DFT results

hexagonal Gd₂O₂S (P-3m1) by mBEEF -> theoretical band gap 2.9 eV [experiment: optical gap = 4.6 eV (roughly, at an unstated temperature)]
Cd₂Zn₃S₂Te₃ (R3m) by r2SCANh+SOC -> theoretical band gap 0.7 eV
HfRuCoGa (F-43m) by PBEsol+SOC -> theoretical band gap 0.0 eV
HfTa3Pd2Si4 (Cm) by BEEF-vdW -> theoretical band gap 0.0 eV
Mg3Cd2ZnS6 (P-4m2) by SCAN0 -> theoretical band gap 4.3 eV
RbTaSCl₄ (C2), +2% biaxial strain parallel to (010), zero out-of-plane strain by PBEsol+SOC -> theoretical band gap 2.3 eV
Cd₂InN (R-3m) by HSE03 -> theoretical band gap 0.0 eV
P₂OS₂ (Cmc2₁) by HISS -> theoretical band gap 2.6 eV
TiO₂ (Pnma) by PBEsol+DMFT -> theoretical band gap 3.8 eV [experiment: TiO2 (phase not stated): band gap = 3.2 eV (pure)]
Ti₂NbTa₃N₆ (R3), fixed Ti₂NbMo₃N₆ cell by DFT (r2SCAN) -> theoretical band gap 0.0 eV
InGa₂BP₄ (R3m) by HSE03+SOC -> theoretical band gap 0.6 eV
In5Ga2P5As2 (R3m), -0.75% biaxial strain in the (0001) plane by RS-DDH -> theoretical band gap 0.7 eV
ordered Mg₀.₇₅Zn₀.₂₅O (C2/m), +1.6% biaxial strain parallel to (010), zero out-of-plane strain by SCAN0 -> theoretical band gap 6.1 eV
Y₃InS₆ (R3) by r2SCANh -> theoretical band gap 2.9 eV
LaScAu2Ga2 (C2/m) by DFT (LDA) -> theoretical band gap 0.0 eV
Sn₂Ge₂RuP₄ (P1) by HSE12s -> theoretical band gap 1.4 eV